Simulation summary

DFT-PBE predicts that the (11-20) surface of wurtzite InN (space group P63mc) (7.1 Å film) has a surface energy of 1.23 J/m².
As measured, GaAlO3 (alloy, R-3c) has a band gap of 6.45 eV (film, XPS energy-loss onset). PBE0@PBE predicts that GaAlO3 (space group R-3) has a computed widest gap near the Fermi level of 6.631 eV and a computed gap between filled and empty levels of 6.631 eV.
MACE-MPA-0 (machine-learned potential) gives the (001) Ni$_{3}$Pd$_{2}$ surface (space group Immm) (6.8 Å slab) a surface energy of 1.56 J/m².
DFT-PBE predicts that SnGe$_{2}$SeTe$_{2}$ (space group P3m1) has an energy of formation of -0.20 eV per atom.
DFT-r2SCAN predicts that the (010) Cu$_{5}$Ni surface (space group C2/m) (7.5 Å slab) has a work function of 4.36 eV.
Experimentally, ZrO2 (P21/c) has a = 5.147, b = 5.205, c = 5.319 Å (powder XRD, on the paper's own axes) and a density of 5.89 g/cm³ (baddeleyite). DFT-PBE gives baddeleyite (ZrO$_{2}$) a lattice constant a of 5.190 Å, a lattice constant b of 5.242 Å, a lattice constant c of 5.378 Å, a density of 5.675 g/cm³, a mean distance to the nearest neighbour of 2.094 Å and a β of the conventional cell of 99.68 °.
LAK predicts that Mg substituting for Mn in Heusler Ni2MnSn (space group Fm-3m) (25% Mg) has a density of states within about 0.4 eV of the Fermi level of 0.527 states/eV per atom, a spin polarisation near the Fermi level of -34.26 %, a net spin moment of the cell of 13.59 μB and a largest spin moment on one atom of 3.866 μB.
DFT (LDA) predicts that the neutral Se vacancy (V$_{Se}$) (site 1 of 3) in nevskite (BiSe) (bismuth-rich, 36 atoms/cell) (remark: doubtful: it includes the strain energy of another functional's geometry) has a defect formation energy of 1.47 eV.